Relaxed structures from a DFT study of Y on Ti's site in BaTiO3 (R3m)

They can include metastable forms and reference structures, such as a clean host or a free molecule. Learned potentials proposed many of the starting structures, and made any amorphous part.

A periodic cell (Ba12O36Ti11Y, charge -1), relaxed in r2SCAN with forces of up to 0.20 eV/Å left:
60
Lattice="-5.6797 6.5584 -4.6628 2.8399 8.198 4.6628 5.6797 6.5584 -4.6628" pbc="T T T"
Ba 0.003 9.82 -6.982
O 1.555 12.217 -7.029
O -2.852 9.794 -6.919
O 2.86 9.788 -6.917
O 1.452 17.252 -6.93
Y -0.002 13.111 -5.792
Ba -0.004 6.544 -4.653
O -2.823 6.535 -4.603
O 2.824 6.531 -4.608
O -1.406 9.005 -4.556
O 1.418 8.993 -4.57
O 4.264 9.056 -4.613
Ba 2.852 11.471 -4.63
O 4.251 13.978 -4.572
O 2.851 16.407 -4.563
O 0.003 11.349 -4.482
O 1.524 14.013 -4.493
Ti 0.001 9.763 -3.514
Ti 5.672 9.811 -3.548
Ti 2.896 14.789 -3.528
O 4.127 5.653 -2.369
O 5.676 8.36 -2.366
O -1.376 5.754 -2.253
O 1.376 5.759 -2.261
Ba -2.822 8.199 -2.327
Ba 2.824 8.21 -2.31
O 4.231 10.702 -2.274
Ba 0.009 13.112 -2.28
Ba 5.677 13.112 -2.319
O 0.003 8.188 -2.234
O -1.452 10.649 -2.238
O 1.451 10.647 -2.231
O -2.847 13.1 -2.216
O 2.853 13.113 -2.235
O -1.408 15.591 -2.213
O 1.408 15.617 -2.232
O 4.281 15.598 -2.239
Ti 0 6.509 -1.208
Ti -2.844 11.475 -1.234
Ti 2.838 11.506 -1.202
Ti -0.004 16.394 -1.237
Ti 5.676 16.413 -1.216
Ba 2.809 4.902 0.018
Ba 0.008 9.852 0.009
Ba 5.661 9.873 0.017
O 1.403 2.509 0.06
O -0.007 4.966 0.051
O 1.424 7.404 0.102
O 2.826 9.821 0.104
O -1.387 12.297 0.054
O 1.433 12.294 0.058
O 4.249 12.279 0.062
O 7.067 12.286 0.054
O 4.154 7.435 0.181
Ti 2.779 8.228 1.134
Ti -0.025 13.13 1.098
Ti 5.7 13.131 1.095
Ba 2.847 11.475 2.326
O 1.398 9.021 2.438
Ba 2.842 8.204 4.657

A periodic cell (Ba12O36Ti11Y, charge +1), relaxed in r2SCAN with forces of up to 0.18 eV/Å left:
60
Lattice="-5.6797 6.5584 -4.6628 2.8399 8.198 4.6628 5.6797 6.5584 -4.6628" pbc="T T T"
O -2.862 9.782 -6.952
O 1.608 12.076 -6.962
Y 0.119 13.136 -5.952
Ti 2.746 8.273 -5.811
O 2.818 6.522 -4.608
Ba 0.012 6.557 -4.642
O 4.275 9.018 -4.613
O 1.428 9.086 -4.649
O -1.329 9.166 -4.597
Ba 2.91 11.467 -4.6
O 4.292 13.975 -4.603
Ba 0.025 16.412 -4.634
O 2.88 16.391 -4.568
O 1.405 18.829 -4.637
O -2.783 6.551 -4.526
O -1.413 13.796 -4.464
O 1.568 13.974 -4.512
O -0.866 12.408 -4.212
Ti 5.637 9.781 -3.553
Ti 2.92 14.788 -3.555
Ti -0.043 9.688 -3.278
O 4.166 5.634 -2.398
O 5.66 8.371 -2.355
O 1.373 10.68 -2.395
Ba 2.822 17.976 -2.373
O -1.358 5.745 -2.257
O 1.377 5.746 -2.285
Ba -2.81 8.211 -2.341
O 0.02 8.187 -2.281
Ba 2.823 8.194 -2.305
O -4.203 10.683 -2.268
O 4.237 10.673 -2.299
Ba 5.675 13.107 -2.302
O -1.398 10.593 -2.237
O -2.817 13.08 -2.229
O 2.891 13.091 -2.232
O -1.366 15.569 -2.213
O 1.435 15.614 -2.22
O 4.31 15.587 -2.247
Ba 0.117 13.197 -2.115
Ti -0.02 6.429 -1.165
Ti -2.862 11.489 -1.238
Ti 2.924 11.542 -1.178
Ti 0 16.408 -1.25
Ba 2.648 4.819 -0.04
O -0.052 4.946 0.032
O 4.246 12.229 0.022
Ba -2.828 14.743 -0.039
O 1.389 2.464 0.061
O 1.439 7.357 0.086
O 2.922 9.666 0.056
Ba 0.025 9.848 0.051
O 1.486 12.225 0.055
O -1.346 12.296 0.062
Ti 0.013 13.098 1.111
Ti 5.723 13.149 1.111
Ti 2.687 8.195 1.224
Ba 2.848 11.436 2.311
O 1.46 8.964 2.394
O 0.078 11.384 2.391

A periodic cell (Ba12O36Ti11Y, charge +1), relaxed in r2SCAN with forces of up to 0.20 eV/Å left:
60
Lattice="-5.6797 6.5584 -4.6628 2.8399 8.198 4.6628 5.6797 6.5584 -4.6628" pbc="T T T"
Ba -0.003 9.84 -6.986
O 1.516 12.332 -7.049
O -2.839 9.802 -6.875
O 2.844 9.819 -6.928
Y -0.042 13.171 -5.773
O 4.33 9.049 -4.68
O -2.787 6.532 -4.601
O 2.804 6.523 -4.625
O -4.222 8.97 -4.565
O -1.383 9.03 -4.552
O 1.422 9.019 -4.59
Ba 2.821 11.486 -4.63
O 4.263 13.966 -4.587
O 2.874 16.4 -4.57
O 0.013 11.396 -4.53
O 1.527 14.028 -4.515
Ba 0.043 16.458 -4.482
Ti 5.761 9.87 -3.773
Ti -2.929 4.987 -3.52
Ti -0.003 9.809 -3.536
Ti 2.915 14.793 -3.545
O 4.132 5.71 -2.401
O 1.345 5.734 -2.267
Ba -2.784 8.232 -2.315
O -0.03 8.178 -2.254
Ba 2.704 8.155 -2.338
O -4.162 10.686 -2.32
O 2.942 12.979 -2.266
Ba -0.005 13.127 -2.286
Ba 5.681 13.109 -2.303
O 4.284 15.596 -2.255
O -1.395 5.744 -2.245
O 5.32 8.72 -2.17
O 4.575 10.044 -2.175
O 1.518 10.623 -2.25
O -1.402 10.682 -2.245
O -2.853 13.116 -2.211
O -1.387 15.604 -2.202
O 1.445 15.59 -2.218
Ti -0.029 6.555 -1.251
Ti -2.853 11.474 -1.263
Ti 0.024 16.369 -1.222
Ti 5.665 16.429 -1.239
Ti 2.693 11.546 -1.037
Ba 2.848 4.933 -0.005
Ba -0.025 9.854 0.009
O 4.256 12.221 0.013
O 1.443 12.3 0.034
Ba 2.847 14.761 -0.009
O -0.022 4.946 0.072
O 1.409 7.395 0.083
O 2.805 9.839 0.102
O -1.37 12.331 0.071
O 7.068 12.289 0.054
O 4.136 7.435 0.205
Ti 2.747 8.229 1.117
Ti 5.709 13.144 1.089
Ba 2.853 11.478 2.295
O 1.375 9.019 2.414
Ba 2.812 8.178 4.613

A periodic cell (Ba12O36Ti11Y, charge +1), relaxed in r2SCAN with forces of up to 0.19 eV/Å left:
60
Lattice="-5.6797 6.5584 -4.6628 2.8399 8.198 4.6628 5.6797 6.5584 -4.6628" pbc="T T T"
O 1.567 12.175 -7.058
Ba -0.029 9.816 -6.968
O 1.442 17.253 -6.948
Ti -2.911 8.262 -5.804
Y 0.01 13.108 -5.818
Ba 0.01 6.572 -4.661
Ba 5.648 6.591 -4.67
O -4.2 8.994 -4.678
O 4.274 9.056 -4.65
O -2.768 6.477 -4.578
O -1.399 8.972 -4.588
O 1.428 8.97 -4.631
Ba -2.802 11.445 -4.634
O 2.85 16.375 -4.575
O 1.402 18.833 -4.641
O 0.014 11.323 -4.496
Ba 2.751 11.391 -4.523
O 1.549 13.977 -4.519
Ti -0.026 9.747 -3.489
Ti 5.573 9.894 -3.499
Ti 2.712 14.87 -3.421
O 4.102 5.644 -2.381
O 1.347 5.7 -2.353
Ba -2.908 8.287 -2.361
O 5.71 8.343 -2.423
O -2.78 3.271 -2.3
Ba 0.016 3.279 -2.3
O 0.117 8.172 -2.275
Ba 2.88 8.245 -2.34
O -1.444 10.615 -2.27
O 4.285 10.674 -2.336
Ba -0.009 13.102 -2.312
Ba 5.667 13.119 -2.327
O 1.457 15.563 -2.28
O 4.316 15.558 -2.333
O 0.011 17.942 -2.275
O 1.456 10.657 -2.193
O -2.842 13.079 -2.238
O 2.868 13.103 -2.234
O -1.421 15.559 -2.236
O -1.592 6.362 -1.374
Ti -2.895 11.478 -1.261
Ti 5.674 16.424 -1.241
Ti 0.317 6.577 -1.118
Ti 2.782 11.562 -1.131
O -1.395 7.227 -0.149
O 0.129 4.917 0.02
Ba -0.001 9.819 -0.006
Ba 5.645 9.878 0.009
O -1.417 12.252 -0.006
O 4.259 12.255 0.03
O 5.673 14.717 0.021
O 1.454 7.399 0.085
O 2.847 9.821 0.106
O 1.473 12.305 0.105
O 4.163 7.433 0.163
Ti -0.173 13.039 1.016
Ti 5.714 13.132 1.054
Ti 2.885 8.29 1.19
O 1.407 9.024 2.416

A periodic cell (Ba26O78Ti25Y, charge +1), relaxed in r2SCAN with forces of up to 0.18 eV/Å left:
130
Lattice="-2.8399 11.4772 -4.6628 -8.5196 -1.6396 -9.3255 -5.6797 6.5584 9.3255" pbc="T T T"
O -9.845 9.056 -11.712
O -9.945 4.126 -11.554
Y -11.413 9.847 -10.424
Ba -8.512 8.198 -9.294
O -8.557 3.299 -9.238
O -9.976 5.732 -9.217
O -11.384 8.09 -9.162
O -7.107 10.693 -9.216
O -9.859 10.757 -9.17
O -12.919 10.724 -9.114
Ti -8.462 1.667 -8.443
Ti -11.353 6.493 -8.184
Ti -8.484 11.531 -8.191
O -7.028 2.497 -6.954
Ba -8.522 4.929 -6.955
Ba -5.715 9.827 -6.983
O -11.293 4.779 -6.89
O -5.691 4.915 -6.897
O -9.946 7.362 -6.878
O -7.147 7.372 -6.905
Ba -11.37 9.846 -6.92
O -8.529 9.806 -6.894
O -12.775 12.331 -6.854
O -9.951 12.329 -6.852
O -8.859 0.485 -6.83
O -9.622 1.785 -6.825
Ti -5.71 3.274 -5.92
Ti -8.517 8.216 -5.888
Ti -11.412 13.136 -5.842
Ti -11.568 3.343 -5.649
Ba -5.707 6.555 -4.653
Ba -8.551 11.472 -4.65
O -5.664 1.653 -4.559
O -9.931 4.05 -4.597
O -7.141 4.112 -4.567
O -4.247 4.141 -4.556
O -8.547 6.506 -4.56
Ba -11.371 6.581 -4.648
O -12.778 9.036 -4.572
O -9.996 9.029 -4.559
O -7.148 8.989 -4.596
O -4.318 9.01 -4.605
O -5.72 11.449 -4.619
Ba -14.222 11.49 -4.645
O -12.761 13.937 -4.562
O -15.6 13.951 -4.589
Ba -8.487 1.699 -4.454
O -11.373 11.451 -4.547
O -9.909 13.962 -4.535
Ti -8.525 4.931 -3.557
Ti -2.866 4.933 -3.577
Ti -11.375 9.842 -3.556
Ti -5.682 9.857 -3.586
Ti -14.252 14.795 -3.57
Ba -14.222 8.23 -2.398
O -4.422 10.61 -2.372
Ba -11.375 3.281 -2.272
Ba -5.706 3.301 -2.311
O -9.97 5.746 -2.27
Ba -8.535 8.2 -2.331
Ba -2.868 8.183 -2.329
Ba -11.386 13.126 -2.316
Ba -5.84 13.062 -2.319
O -4.238 0.849 -2.237
O -2.862 3.247 -2.239
O -8.53 3.269 -2.207
O -12.771 5.747 -2.247
O -7.102 5.739 -2.237
O -4.295 5.749 -2.212
O -5.712 8.143 -2.236
O -11.383 8.17 -2.235
O -12.835 10.674 -2.228
O -9.968 10.667 -2.228
O -7.199 10.657 -2.24
O -14.222 13.104 -2.234
O -8.558 13.09 -2.223
O -12.733 15.603 -2.229
Ti -11.359 6.537 -1.269
Ti -14.228 11.511 -1.257
Ti -2.904 1.686 -1.204
Ti -5.698 6.571 -1.236
Ti -8.569 11.463 -1.237
O -1.363 2.467 -0.02
O -11.324 4.896 0.042
Ba -8.528 4.926 0.011
Ba -2.89 4.926 0.014
Ba -5.736 9.815 0.019
Ba -11.349 9.858 -0.006
Ba -8.592 14.743 0.031
O -4.265 2.467 0.087
O -5.688 4.881 0.122
O -12.76 7.327 0.079
O -9.923 7.397 0.091
O -7.133 7.394 0.101
O -4.259 7.36 0.123
O -8.542 9.819 0.098
O -12.788 12.313 0.098
O -10 12.304 0.1
O -7.136 12.325 0.113
O -11.382 14.736 0.1
O -5.732 14.776 0.127
Ti -5.724 3.294 1.115
Ti -8.539 8.202 1.089
Ti -11.398 13.1 1.098
Ti -5.782 13.146 1.141
Ba -11.301 6.585 2.342
Ba -5.716 6.572 2.345
O -7.101 4.124 2.445
O -8.534 6.543 2.433
O -9.955 9.043 2.427
O -7.091 9.034 2.423
Ba -8.555 11.472 2.35
O -5.721 11.454 2.447
O -7.153 13.947 2.443
O -9.934 13.952 2.42
O -8.534 16.378 2.431
O -4.174 4.083 2.453
O -4.306 9.001 2.458
Ti -8.542 4.919 3.432
Ti -5.696 9.849 3.414
Ti -8.569 14.752 3.431
Ba -8.549 18.003 4.622
O -4.282 5.748 4.733
Ba -8.543 8.232 4.655
O -7.076 5.755 4.768
O -5.704 8.165 4.772
O -7.148 10.68 4.766
O -8.546 13.114 4.764
Ti -5.825 6.63 5.839
O -7.119 7.372 7.049

A periodic cell (Ba12O36Ti11Y, charge -1), relaxed in r2SCAN with forces of up to 0.16 eV/Å left:
60
Lattice="-5.6797 6.5584 -4.6628 2.8399 8.198 4.6628 5.6797 6.5584 -4.6628" pbc="T T T"
Ba 0.004 13.122 -9.283
O 1.526 12.237 -7.083
Ba 0.019 9.803 -6.922
Y 0.011 13.131 -5.781
Ti -2.828 8.203 -5.674
Ti 2.871 8.163 -5.73
O 2.822 6.578 -4.671
O -4.229 9.027 -4.673
O 4.21 9.029 -4.678
O 1.425 18.828 -4.669
Ba 0.011 6.565 -4.589
O -1.463 8.981 -4.639
O 1.414 8.997 -4.602
Ba -2.855 11.474 -4.578
Ba 2.864 11.475 -4.594
Ba 0.013 16.417 -4.579
O 2.851 16.451 -4.642
O -0.02 11.332 -4.532
O 1.556 14.027 -4.543
Ti -2.774 4.895 -3.379
Ti 2.806 4.88 -3.387
Ti 0.052 9.851 -3.395
Ti 5.691 9.918 -3.396
Ti 2.822 14.742 -3.338
O 4.157 5.67 -2.413
O 5.668 8.327 -2.43
O -2.83 3.298 -2.345
Ba 0.007 3.273 -2.253
O -1.426 5.712 -2.346
O 1.429 5.702 -2.337
Ba -2.804 8.221 -2.26
O -0.007 8.157 -2.289
Ba 2.826 8.204 -2.278
O -1.431 10.629 -2.286
O 1.404 10.623 -2.298
O 4.259 10.676 -2.332
O 7.074 10.67 -2.349
O 2.855 13.146 -2.299
Ba 5.688 13.128 -2.257
O 1.451 15.587 -2.296
O 4.261 15.601 -2.305
Ba 0.008 13.112 -2.243
Ti 0.014 6.615 -1.042
Ti -2.803 11.465 -1.028
Ti 2.851 11.465 -1.031
O -0.007 4.927 -0.009
O -1.374 7.358 0.02
O 1.377 7.366 0.011
O 2.817 9.892 0.012
O -1.435 12.286 -0.028
O 1.44 12.293 -0.02
O 4.232 12.271 -0.007
O 0.004 14.776 -0.027
O 4.127 7.465 0.117
Ba 0.001 9.835 0.08
Ti 2.88 8.191 1.308
O 5.67 11.471 2.319
O 2.817 6.603 2.355
O 1.39 9.036 2.377
O 4.215 9.02 2.362

A periodic cell (Ba26O78Ti25Y, charge -1), relaxed in r2SCAN:
130
Lattice="-2.8399 11.4772 -4.6628 -8.5196 -1.6396 -9.3255 -5.6797 6.5584 9.3255" pbc="T T T"
Ba -11.342 9.842 -13.804
O -9.782 8.941 -11.489
O -9.912 4.113 -11.37
Y -11.349 9.842 -10.272
O -8.503 3.305 -9.058
Ba -8.476 8.181 -9.111
O -9.95 5.734 -9.026
O -12.881 10.724 -8.951
O -9.822 10.73 -8.953
O -7.078 10.688 -9.028
O -14.215 13.122 -9.027
O -11.355 8.084 -8.942
Ti -8.5 1.619 -8.047
Ti -11.337 6.495 -7.997
Ti -8.454 11.524 -7.999
O -8.51 0.175 -6.826
Ba -8.5 4.922 -6.789
Ba -5.665 9.84 -6.791
O -9.969 2.512 -6.709
O -7.046 2.513 -6.713
O -11.362 4.903 -6.679
O -5.656 4.912 -6.698
O -12.81 7.386 -6.675
O -9.898 7.377 -6.679
O -7.104 7.389 -6.708
Ba -11.341 9.844 -6.741
O -8.49 9.818 -6.691
O -12.758 12.328 -6.69
O -9.938 12.331 -6.681
Ti -11.348 3.269 -5.697
Ti -5.665 3.285 -5.706
Ti -8.481 8.215 -5.693
Ti -11.375 13.136 -5.692
Ba -11.341 6.566 -4.454
Ba -5.671 6.563 -4.459
Ba -8.514 11.481 -4.457
O -5.646 1.649 -4.369
Ba -8.503 1.681 -4.442
O -9.904 4.113 -4.363
O -7.106 4.116 -4.369
O -4.224 4.126 -4.37
O -8.503 6.527 -4.363
O -12.75 9.035 -4.367
O -9.96 9.035 -4.367
O -7.109 9.001 -4.389
O -4.279 9.012 -4.412
O -11.345 11.445 -4.367
Ba -14.185 11.483 -4.448
O -5.692 11.458 -4.412
O -15.577 13.933 -4.411
O -12.738 13.932 -4.389
O -9.897 13.96 -4.358
Ti -8.506 4.93 -3.37
Ti -2.829 4.916 -3.375
Ti -11.349 9.839 -3.363
Ti -5.648 9.855 -3.384
Ti -14.211 14.761 -3.376
O -4.396 10.576 -2.165
Ba -11.346 3.294 -2.12
Ba -5.672 3.288 -2.12
Ba -14.182 8.205 -2.131
Ba -8.508 8.203 -2.135
Ba -2.822 8.171 -2.135
Ba -11.356 13.12 -2.133
Ba -5.694 13.132 -2.141
O -4.222 0.851 -2.036
O -8.507 3.263 -2.043
O -2.837 3.263 -2.048
O -7.07 5.74 -2.03
O -12.745 5.758 -2.037
O -9.942 5.762 -2.049
O -4.27 5.751 -2.034
O -5.69 8.143 -2.046
O -11.336 8.177 -2.046
O -12.785 10.657 -2.041
O -9.924 10.677 -2.032
O -7.153 10.673 -2.048
O -14.165 13.067 -2.05
O -8.513 13.1 -2.034
O -12.704 15.597 -2.047
Ti -2.813 1.652 -1.037
Ti -11.347 6.559 -1.046
Ti -5.665 6.559 -1.044
Ti -14.185 11.449 -1.034
Ti -8.516 11.485 -1.047
O -1.399 2.494 0.25
Ba -8.51 4.918 0.202
Ba -2.825 4.914 0.202
Ba -11.351 9.844 0.201
Ba -5.698 9.821 0.213
Ba -8.525 14.768 0.202
O -4.267 2.478 0.303
O -11.322 4.901 0.252
O -5.673 4.893 0.299
O -12.773 7.413 0.252
O -9.905 7.396 0.299
O -7.114 7.398 0.298
O -4.237 7.366 0.302
O -8.509 9.815 0.298
O -12.739 12.323 0.293
O -9.957 12.313 0.294
O -7.101 12.322 0.297
O -11.346 14.74 0.295
Ti -5.676 3.286 1.288
Ti -8.509 8.201 1.289
Ti -11.342 13.117 1.291
Ti -5.734 13.153 1.323
Ba -11.324 6.574 2.525
Ba -5.673 6.559 2.537
Ba -8.517 11.481 2.542
O -7.095 4.124 2.633
O -4.227 4.117 2.632
O -8.505 6.544 2.624
O -9.945 9.037 2.624
O -7.072 9.035 2.627
O -5.692 11.458 2.645
O -9.902 13.952 2.613
O -7.121 13.951 2.627
O -8.509 16.38 2.627
Ti -8.509 4.924 3.618
Ti -5.668 9.844 3.621
Ti -8.522 14.769 3.626
Ba -8.499 8.209 4.864
O -7.057 5.762 4.96
O -4.275 5.766 4.964
O -5.676 8.183 4.966
O -7.117 10.673 4.965
O -8.512 13.101 4.961
Ti -5.665 6.566 5.944
O -7.109 7.398 7.292

A periodic cell (Ba12O36Ti11Y, charge +1), relaxed in HSE06:
60
Lattice="-5.6797 6.5584 -4.6628 2.8399 8.198 4.6628 5.6797 6.5584 -4.6628" pbc="T T T"
O 1.521 12.336 -7.041
O -2.838 9.78 -6.862
O 2.834 9.802 -6.914
Y -0.048 13.157 -5.764
O 4.337 9.043 -4.684
O -2.785 6.528 -4.585
O 2.802 6.505 -4.617
O -4.228 8.973 -4.555
O 1.409 9.029 -4.571
Ba 2.827 11.485 -4.637
O 4.25 13.978 -4.567
O 2.875 16.389 -4.555
O -1.366 9.04 -4.533
O 0.018 11.396 -4.512
O 1.526 14.025 -4.499
Ba 0.048 16.47 -4.486
Ti 5.735 9.849 -3.796
Ti 0 9.799 -3.57
Ti 2.918 14.809 -3.585
Ti -2.952 5.013 -3.54
O 4.118 5.702 -2.39
Ba 2.699 8.157 -2.362
Ba 2.828 18.032 -2.35
Ba -2.761 8.247 -2.335
O -4.141 10.697 -2.301
Ba -0.022 13.136 -2.281
Ba 5.679 13.121 -2.317
O 1.329 5.746 -2.248
O -1.392 5.754 -2.228
O -0.025 8.173 -2.24
O 5.344 8.704 -2.178
O 4.613 9.971 -2.169
O 1.549 10.63 -2.217
O -1.404 10.694 -2.224
O 2.949 12.958 -2.238
O -2.853 13.109 -2.203
O -1.375 15.61 -2.189
O 1.431 15.595 -2.203
O 4.284 15.604 -2.241
Ti -0.031 6.546 -1.285
Ti -2.847 11.482 -1.306
Ti 0.014 16.374 -1.253
Ti 5.666 16.432 -1.29
Ti 2.67 11.573 -1.03
Ba 2.828 4.922 -0.02
Ba -0.028 9.855 -0.014
O 4.265 12.216 0.038
O 1.441 12.306 0.044
Ba 2.853 14.767 -0.022
O -0.026 4.935 0.09
O 1.419 7.405 0.097
O 2.803 9.833 0.127
O -1.358 12.344 0.087
O 7.057 12.296 0.064
O 4.131 7.435 0.211
Ti 2.738 8.233 1.081
Ti 5.728 13.155 1.054
Ba 2.852 11.488 2.286
O 1.365 9.022 2.422
Ba 2.81 8.168 4.576

A periodic cell (Ba12O36Ti11Y, charge -1), relaxed in HSE06 with forces of up to 0.13 eV/Å left:
60
Lattice="-5.6797 6.5584 -4.6628 2.8399 8.198 4.6628 5.6797 6.5584 -4.6628" pbc="T T T"
O 1.565 12.21 -7.013
O -2.854 9.774 -6.899
O 2.852 9.762 -6.898
O 1.467 17.262 -6.911
Y -0.001 13.11 -5.808
O -2.823 6.524 -4.59
O 2.825 6.522 -4.594
O 1.403 9.002 -4.55
O 4.274 9.058 -4.597
Ba 2.881 11.458 -4.646
O -1.391 9.008 -4.535
O 0.008 11.344 -4.472
O 1.525 14.008 -4.481
O 4.237 13.986 -4.547
O 2.853 16.396 -4.541
Ti 0.002 9.754 -3.552
Ti 5.672 9.787 -3.585
Ti 2.897 14.795 -3.569
O 4.117 5.652 -2.356
O 5.673 8.368 -2.357
Ba -2.818 8.206 -2.347
Ba 2.811 8.221 -2.339
Ba 0.005 13.108 -2.29
Ba 5.671 13.104 -2.338
Ba 2.834 18.02 -2.349
O -1.365 5.768 -2.229
O 1.364 5.771 -2.233
O 0 8.183 -2.213
O -1.461 10.658 -2.22
O 1.462 10.665 -2.208
O 4.215 10.713 -2.242
O -2.845 13.089 -2.2
O 2.844 13.103 -2.214
O -1.398 15.596 -2.197
O 1.399 15.618 -2.213
O 4.284 15.603 -2.221
Ti -2.843 11.475 -1.277
Ti -0.002 16.392 -1.277
Ti 5.677 16.403 -1.261
Ti 0 6.507 -1.242
Ti 2.839 11.513 -1.237
Ba 2.8 4.894 0
Ba 0.012 9.854 -0.018
Ba 5.667 9.891 -0.008
Ba 2.843 14.731 0.003
O 1.393 2.513 0.074
O -0.003 4.957 0.074
O 1.437 7.41 0.122
O 2.828 9.805 0.128
O -1.376 12.302 0.067
O 1.419 12.302 0.082
O 4.259 12.285 0.091
O 7.059 12.293 0.066
O 4.153 7.437 0.187
Ti 2.777 8.227 1.097
Ti -0.044 13.141 1.067
Ti 5.722 13.144 1.059
Ba 2.84 11.491 2.306
O 1.392 9.022 2.456
Ba 2.841 8.199 4.64

A periodic cell (Ba12O36Ti11Y, net moment 1 μB), relaxed in HSE06 with forces of up to 0.18 eV/Å left:
60
Lattice="-5.6797 6.5584 -4.6628 2.8399 8.198 4.6628 5.6797 6.5584 -4.6628" pbc="T T T"
O 1.445 12.111 -7.163
O -2.851 9.763 -6.899
O 2.876 9.764 -6.877
O 1.445 17.26 -6.935
Y -0.005 13.1 -5.827
O -2.788 6.544 -4.576
O 2.828 6.506 -4.593
O 4.276 9.046 -4.598
Ba 2.883 11.461 -4.631
O 4.231 13.986 -4.551
O 1.398 18.844 -4.597
O -1.39 9.035 -4.514
O 1.405 9.005 -4.54
O 0.012 11.354 -4.465
O 1.529 13.984 -4.506
O 2.824 16.39 -4.542
Ti 5.67 9.777 -3.599
Ti 2.888 14.798 -3.58
Ti -2.689 5.046 -3.5
Ti 0.04 9.765 -3.546
O 5.678 8.368 -2.361
O 4.082 5.647 -2.346
O -1.436 5.762 -2.252
Ba -2.804 8.249 -2.333
Ba 2.827 8.219 -2.339
O 4.204 10.71 -2.251
Ba 0.016 13.123 -2.303
Ba 5.651 13.119 -2.342
Ba 2.824 17.981 -2.312
O 1.329 5.773 -2.237
O -0.013 8.175 -2.206
O 1.454 10.649 -2.209
O -2.874 13.1 -2.205
O 2.834 13.09 -2.212
O -1.397 15.58 -2.204
O 1.394 15.606 -2.211
O 4.285 15.607 -2.229
O -1.459 10.718 -2.127
Ti -2.933 11.487 -1.287
Ti 2.855 11.504 -1.252
Ti 0.003 16.391 -1.272
Ti 5.694 16.41 -1.272
Ti 0.059 6.545 -1.191
Ba 2.808 4.884 0
Ba 0.021 9.84 0.006
Ba 5.65 9.877 -0.001
Ba 2.884 14.757 -0.011
O 1.392 2.51 0.067
O -0.024 4.961 0.056
O 1.411 7.391 0.09
O 2.821 9.79 0.133
O -1.389 12.315 0.103
O 1.374 12.295 0.078
O 4.244 12.276 0.089
O 4.143 7.423 0.175
Ti 2.788 8.222 1.102
Ti 5.725 13.14 1.054
Ba 2.869 11.482 2.318
O 1.39 9.019 2.439
Ba 2.845 8.226 4.631

A periodic cell (Ba12O36Ti11Y, charge +1), relaxed in DD-RSH-CAM:
60
Lattice="-5.6797 6.5584 -4.6628 2.8399 8.198 4.6628 5.6797 6.5584 -4.6628" pbc="T T T"
O 1.525 12.328 -7.038
O -2.836 9.769 -6.865
O 2.83 9.794 -6.909
Y -0.048 13.141 -5.754
O 4.344 9.044 -4.693
O -2.792 6.527 -4.582
O 2.803 6.499 -4.617
O -4.225 8.98 -4.569
O 1.405 9.03 -4.562
Ba 2.829 11.486 -4.634
O 4.244 13.982 -4.563
O 2.872 16.387 -4.555
O -1.361 9.04 -4.528
O 0.017 11.389 -4.502
O 1.53 14.026 -4.493
Ba 0.044 16.468 -4.496
Ti 5.737 9.845 -3.809
Ti -0.002 9.796 -3.568
Ti 2.916 14.816 -3.588
Ti -2.954 5.017 -3.539
O 4.113 5.695 -2.393
Ba 2.705 8.157 -2.361
Ba 2.827 18.029 -2.354
Ba -2.764 8.248 -2.337
O -4.131 10.705 -2.3
Ba -0.025 13.14 -2.278
Ba 5.675 13.122 -2.32
O -1.391 5.764 -2.225
O 1.322 5.755 -2.242
O -0.024 8.174 -2.239
O 5.374 8.69 -2.207
O 4.64 9.941 -2.187
O 1.555 10.634 -2.202
O -1.41 10.695 -2.22
O 2.944 12.952 -2.221
O -2.851 13.108 -2.205
O -1.369 15.61 -2.19
O 1.428 15.598 -2.204
O 4.285 15.607 -2.241
Ti -0.033 6.549 -1.285
Ti -2.846 11.486 -1.309
Ti 0.012 16.372 -1.256
Ti 5.667 16.432 -1.293
Ti 2.658 11.582 -1.015
Ba 2.823 4.92 -0.022
Ba -0.032 9.857 -0.014
O 4.261 12.218 0.046
Ba 2.851 14.772 -0.022
O -0.024 4.931 0.085
O 1.42 7.412 0.099
O 2.8 9.837 0.131
O 1.434 12.313 0.055
O 7.05 12.299 0.062
O -1.357 12.351 0.09
O 4.122 7.445 0.202
Ti 2.736 8.236 1.078
Ti 5.731 13.156 1.053
Ba 2.851 11.49 2.288
O 1.359 9.021 2.42
Ba 2.812 8.165 4.573

A periodic cell (Ba12O36Ti11Y, charge -1), relaxed in DD-RSH-CAM with forces of up to 0.17 eV/Å left:
60
Lattice="-5.6797 6.5584 -4.6628 2.8399 8.198 4.6628 5.6797 6.5584 -4.6628" pbc="T T T"
O 1.568 12.207 -7.019
O -2.853 9.766 -6.895
O 2.851 9.753 -6.893
O 1.472 17.265 -6.908
Y -0.001 13.111 -5.812
O -2.822 6.518 -4.59
O 2.826 6.517 -4.594
O 4.278 9.06 -4.596
Ba 2.882 11.457 -4.649
O -1.386 9.009 -4.531
O 1.399 9.003 -4.547
O 0.007 11.338 -4.474
O 1.531 14.009 -4.48
O 4.233 13.988 -4.542
O 2.855 16.391 -4.537
Ti 0.003 9.756 -3.556
Ti 5.673 9.786 -3.589
Ti 2.896 14.796 -3.571
O 4.113 5.651 -2.362
O 5.671 8.372 -2.364
Ba 2.834 18.019 -2.351
Ba -2.82 8.208 -2.348
Ba 2.81 8.224 -2.34
Ba 0.004 13.108 -2.293
Ba 5.671 13.103 -2.341
O -1.359 5.773 -2.225
O 1.359 5.775 -2.229
O -0.001 8.181 -2.213
O -1.464 10.661 -2.216
O 1.465 10.669 -2.205
O 4.209 10.716 -2.238
O -2.844 13.083 -2.197
O 2.843 13.097 -2.211
O -1.393 15.597 -2.195
O 1.394 15.618 -2.208
O 4.287 15.603 -2.22
Ti -2.842 11.475 -1.278
Ti -0.002 16.39 -1.277
Ti 5.677 16.399 -1.264
Ti 0 6.512 -1.244
Ti 2.839 11.514 -1.239
Ba 2.798 4.894 -0.002
Ba 0.013 9.854 -0.018
Ba 5.667 9.892 -0.01
Ba 2.844 14.732 0.002
O 1.39 2.515 0.075
O -0.004 4.954 0.074
O 1.44 7.413 0.125
O 2.827 9.8 0.133
O -1.371 12.304 0.066
O 1.417 12.305 0.083
O 4.261 12.287 0.091
O 7.055 12.295 0.067
O 4.148 7.439 0.185
Ti 2.779 8.226 1.095
Ti -0.046 13.142 1.065
Ti 5.724 13.145 1.057
Ba 2.84 11.492 2.303
O 1.39 9.022 2.457
Ba 2.843 8.199 4.639
